DFT results

crystal & system & method & theoretical band gap [eV] & experimental value \\
\hline
trirutile magnesium ditantalate & +3% biaxial strain in the (001) plane & PBEsol & 2.8 & MgTa2O6 (P42/mnm): optical gap = 4.28 eV (at an unstated temperature, from the absorption edge in transmission, on a single crystal) \\